Simulation summary

We ran vdW-DF3-opt2 on CsCl-type CsAu (Pm-3m) and found that its cell volume per atom is 37.4 Å3/atom. In experiments on it, the volume is 38.71 Å³/atom (diffraction). When hexagonal LuCo3B2 (P6/mmm) is calculated with PBE0, the spin magnetic moment μ_S on the cobalt atom is 1.36 μB. We ran BLYP on Sr2Co2O5 (Ima2) and found that its spin magnetic moment μ_S on the cobalt atom is 2.42 μB and its spin magnetic moment μ_S on the oxygen atom is 0.34 μB. In experiments on it, the ordered moment is 3.12 μB (for Co, give or take 0.13, the larger of two, on the octahedral site, at 10 K, by neutron diffraction, on a powder). We ran RPBE on C15 ZrCo2 (Fd-3m) and found that its spin magnetic moment μ_S on the zirconium atom is 0.20 μB and its spin magnetic moment μ_S on the cobalt atom is 0.77 μB. We ran PBEsol+U on ilmenite nickel(II) titanate (remark: on the crystal relaxed again in that, with a U of 6.2 eV on Ni) and found that its static ε_r is 20.1. When it is measured, the static permittivity is 17.1 (powder, impedance spectroscopy at 1 kHz). We ran optB86b-vdW on cubic Ce3Pd3Bi4 (I-43d) and found that its theoretical smallest valence-to-conduction band separation at the same k-point is 0.25 eV. We ran HSE on tetragonal ZrAu2 (I4/mmm) and found that its spin magnetic moment μ_S on the zirconium atom is 0.24 μB. When EuGa2Se4 (Fddd) is calculated with vdW-DF-cx, the cell volume per atom is 25.4 Å3/atom. Measurements on it find a volume of 26.18 Å³/atom (diffraction).